Formula	Space group	Case	Functional	Remark	Result	expt.
TiN	-	-	DFT (LDA)	-	volume 9.1 Å³ per atom	volume = 9.49 Å³/atom (diffraction)
In4Sb3N	P-43m, #215	-	DFT-PBEsol	-	density of states within about 0.2 eV of the Fermi level 0.397 states/eV per atom	-
HfRhGe	P-62m, #189	-	DFT-r2SCAN	-	volume 16.3 Å³ per atom	-
Ge3N4	I-43d, #220	-	DFT-PBE	-	volume 11.6 Å³ per atom	-
PbGe9	Imm2	-	GFN1-xTB (tight binding)	-	elastic Debye temperature 258.3 K	-
Na2TaNbO6	Pm	-	BLYP	doubtful: it includes the strain energy of another functional's geometry	formation energy -2.77 eV per atom	-
BeZn3S4	P3m1, #156	-	DFT (LDA)	-	hole mass (harmonic mean over directions) 0.470 m_e	-
Ge4C	C2/m, #12	-	PET-OMAD-S (machine-learned potential)	without LO-TO splitting	highest zone-center phonon 641 cm⁻¹	-
InGaSSe	Pm, #6	-	r2SCAN+D4	-	hole mass (harmonic mean over directions) 0.313 m_e	-
Pb3Zr2TiO9	Cm, #8	+2.25% [001] uniaxial strain	DFT-PBE	-	energy relative to the unstrained cell 2.701 meV/atom; uniaxial stress, positive in tension 2.676 GPa	-
CoPd	Pm-3m, #221	-	RPBE	doubtful: it includes the strain energy of another functional's geometry	formation energy 0.17 eV per atom	-
NbWSe4	P-6m2, #187	-	LAK	-	density of states within about 0.2 eV of the Fermi level 0.460 states/eV per atom	-
Li4YTaO6	C2	+0.8% uniaxial strain along [100]	DFT-PBE	-	hole mass (harmonic mean over directions) 1.740 m_e	-
cubic SrZrO3	-	-	DFT-PBEsol	-	volume 14.1 Å³ per atom	SrZrO3 (Pnma): volume = 13.79 Å³/atom (diffraction)
TaVSe5	I4mm, #107	-	PET-OMat-S (machine-learned potential)	-	volume 38.0 Å³ per atom	-
Mn9InGa2	P-62m, #189	(0001)-plane biaxial strain: +2%, cell clamped out of plane	SCAN	-	calculated band gap 0.00 eV	-
WS2	-	sheet, +2% biaxial strain in its plane	DFT-PBE	-	mean distance to the nearest neighbour 2.434 Å; height between the outermost atoms 3.102 Å; shortest distance from S to its first shell of neighbours 2.434 Å; longest distance from S to its first shell of neighbours 2.434 Å	-
NaTl2Bi	Fm-3m, #225	-	LAK	-	calculated band gap 0.00 eV	-
Cs2SnPbCl6	P4/mmm, #123	(001)-plane biaxial strain: +2%, cell clamped out of plane	DFT-PBE	-	electron effective mass 0.25 electron masses	-
Cu2ZnSiTe4	I-42m	at 4 GPa	DFT-PBEsol	-	lattice constant a 5.829 Å; lattice constant c 11.56 Å; density 6.179 g/cm³; mean distance to the nearest neighbour 2.499 Å; mean distance from the Zn site to its 4 nearest neighbours 2.595 Å	Cu2ZnSiTe4 (stannite, I-42m) at ambient pressure: density = 5.77 g/cm³ (300 K, X-ray); Cu2ZnSiTe4 (tetragonal, I-42m) at ambient pressure: a = 5.972 Å
cubic La2O3	-	+0.8% (111) biaxial strain	DFT-PBEsol	-	calculated band gap 3.42 eV	La2O3 (C-form, Ia-3): optical gap = 5.6 eV (film, onset of strong absorption, UV absorption edge)
AlCo	Pm-3m, #221	with the lattice vectors of SiCo	DFT-PBEsol	-	largest spin moment on one atom 0.000 μB; Poisson's ratio (Hill average) 0.251; longitudinal speed of sound in a polycrystal 8.338 km/s; transverse speed of sound in a polycrystal 4.809 km/s; elastic Debye temperature 727.6 K	unstrained AlCo (Pm-3m): Debye temperature = 630 K (calorimetric, adiabatic low-temperature calorimetry)
SrCaHf2O6	P4/mmm, #123	4 GPa	DFT (LDA)	-	lattice constant a 5.687 Å; lattice constant c 4.020 Å; density 7.417 g/cm³; mean distance to the nearest neighbour 2.176 Å; shortest distance from Ca to its first shell of neighbours 2.834 Å; longest distance from Ca to its first shell of neighbours 2.843 Å	-
Hf2Zr3VN6	P3m1	-	PET-OMAD-S (machine-learned potential)	-	shear modulus (Hill average) 134.1 GPa; Young's modulus (Hill average) 341.0 GPa; elastic constant C11 445.2 GPa; elastic constant C12 152.4 GPa; elastic constant C13 142.1 GPa; elastic constant C33 471.1 GPa	-